First-principles data

PBEsol run on Sn2GeSiO8 in #35 finished: a-axis lattice constant = 6.407 angstrom, lattice constant b = 6.422 angstrom, unit-cell parameter c = 6.027 angstrom
PBEsol run on AlGaAs2 in P3m1 finished: a-axis lattice constant = 4.011 angstrom, unit-cell parameter c = 6.601 angstrom, crystallographic density Dx = 4.452 g/cm^3, nearest-neighbor distance averaged over all atoms = 2.460 angstrom, mean Al–neighbor distance (4 nearest neighbors) = 2.459 angstrom
r2SCAN+D3(BJ) run on GaSe in C2/m finished: a-axis lattice constant = 10.10 angstrom, lattice constant b = 3.775 angstrom, unit-cell parameter c = 5.485 angstrom, crystallographic density Dx = 4.914 g/cm^3, nearest-neighbor distance averaged over all atoms = 2.451 angstrom, angle β between the conventional lattice vectors a and c = 105.9 deg; vs measured: GaSe (phase not stated): density = 5.03 g/cm³ (298 K)
PBEsol run on half-Heusler MnNiSb in #216 finished: a-axis lattice constant = 5.819 angstrom; vs measured: a = 5.929 Å
PBEsol run on Cd2SeS in #115 finished: a-axis lattice constant = 4.216 angstrom, unit-cell parameter c = 5.958 angstrom
PBEsol run on Cd3HgTe4 in P-43m, S substituting for Te, 1 in 16 finished: a-axis lattice constant = 6.457 angstrom, ⟨dNN⟩ (dopant site, 4-fold coordination) = 2.577 angstrom, relative change in volume per atom = -1.869 %
PBEsol run on CrTaO4 in Cmmm finished: a-axis lattice constant = 6.452 angstrom, lattice constant b = 6.556 angstrom, unit-cell parameter c = 3.041 angstrom
PBEsol run on 2H delafossite AlAgO2 finished: a-axis lattice constant = 2.882 angstrom, unit-cell parameter c = 12.18 angstrom; vs measured: a = 2.896, c = 12.219 Å (diffraction)
PBEsol run on B20 BeAu finished: a-axis lattice constant = 4.660 angstrom; vs measured: a = 4.659 Å (B20 (FeSi type), 300 K, powder X-ray diffraction)
PBE run on YCuAs2 in P4/nmm, Si substituting for As (4-fold site), 1 in 16 finished: a-axis lattice constant = 3.929 angstrom, unit-cell parameter c = 9.797 angstrom, ⟨dNN⟩ (dopant site, 4-fold coordination) = 2.403 angstrom, relative change in volume per atom = -0.261 %
PBE run on AlZr2N in #194, B_N defect, 1 of 8 replaced finished: a-axis lattice constant = 3.273 angstrom, unit-cell parameter c = 14.45 angstrom, ⟨dNN⟩ (dopant site, 6-fold coordination) = 2.319 angstrom, relative change in volume per atom = 1.411 %
PBE run on Co2SrAs2 in #139, Ni_Co defect, 1 of 10 replaced finished: a-axis lattice constant = 3.985 angstrom, unit-cell parameter c = 11.62 angstrom, ⟨dNN⟩ (dopant site, 4-fold coordination) = 2.370 angstrom, relative change in volume per atom = 0.202 %
PBEsol run on Cr2MgO4 in #141 finished: a-axis lattice constant = 5.928 angstrom, unit-cell parameter c = 8.106 angstrom; vs measured: a = 5.894, c = 8.315 Å (5.7 K, synchrotron X-ray powder diffraction)
PBEsol run on ZrHf3O8 in #115, Ta_Hf defect (site 2 of 2), 1 of 12 replaced finished: a-axis lattice constant = 3.572 angstrom, unit-cell parameter c = 10.31 angstrom, ⟨dNN⟩ (dopant site, 4-fold coordination) = 1.995 angstrom, relative change in volume per atom = -0.261 %
PBE run on Hf2Ti3C5 in R-3m, W substituting for Ti (site 2 of 2), 16.7% W finished: a-axis lattice constant = 3.165 angstrom, unit-cell parameter c = 38.62 angstrom, ⟨dNN⟩ (dopant site, 6-fold coordination) = 2.200 angstrom, relative change in volume per atom = 0.006 %
PBEsol run on ZnO, N_O defect, 1 of 18 replaced finished: a-axis lattice constant = 3.222 angstrom, unit-cell parameter c = 5.233 angstrom, ⟨dNN⟩ (dopant site, 4-fold coordination) = 1.925 angstrom, relative change in volume per atom = -0.107 %
PBE+D3(BJ) run on pilsenite (Bi4Te3) in R-3m finished: a-axis lattice constant = 4.445 angstrom, unit-cell parameter c = 41.51 angstrom; vs measured: a = 4.446, c = 41.94 Å (pilsenite, X-ray diffraction)
r2SCAN run on TlScS2 in #194 finished: a-axis lattice constant = 3.785 angstrom, unit-cell parameter c = 14.96 angstrom; vs measured: a = 3.761, c = 14.942 Å (powder)
PBEsol run on LiF finished: a-axis lattice constant = 4.003 angstrom; vs measured: a = 4.02 Å (sodium chloride structure, 298 K)
PBEsol run on beta1-ZnNi in #123 finished: a-axis lattice constant = 2.669 angstrom, unit-cell parameter c = 3.228 angstrom, crystallographic density Dx = 8.960 g/cm^3, nearest-neighbor distance averaged over all atoms = 2.483 angstrom, minimum nearest-neighbour distance = 2.483 angstrom; vs measured: a = 2.73, c = 3.19 Å (L1_0)
PBEsol run on NiAs-type BiNi, Sb_Bi defect, x_Sb = 6.25% finished: a-axis lattice constant = 4.093 angstrom, unit-cell parameter c = 5.164 angstrom, ⟨dNN⟩ (dopant site, 6-fold coordination) = 2.614 angstrom, relative change in volume per atom = -0.744 %
PBE run on SnGe2 in #164, Al_Sn defect, 1 of 8 replaced finished: a-axis lattice constant = 4.229 angstrom, unit-cell parameter c = 10.61 angstrom, ⟨dNN⟩ (dopant site, 4-fold coordination) = 2.601 angstrom, relative change in volume per atom = -2.409 %
PBEsol run on SnSi2Ge3 in #156, Bi_Sn defect, 1 of 4 replaced finished: a-axis lattice constant = 4.069 angstrom, unit-cell parameter c = 10.03 angstrom, ⟨dNN⟩ (dopant site, 4-fold coordination) = 2.705 angstrom, relative change in volume per atom = 1.293 %
PBE run on SnHfS2Se2, two-dimensional (2D) nanosheet finished: a-axis lattice constant = 3.724 angstrom, lattice constant b = 6.605 angstrom, nearest-neighbor distance averaged over all atoms = 2.590 angstrom, thickness between the outermost atoms = 3.085 angstrom, mean S–neighbor distance (3 nearest neighbors) = 2.602 angstrom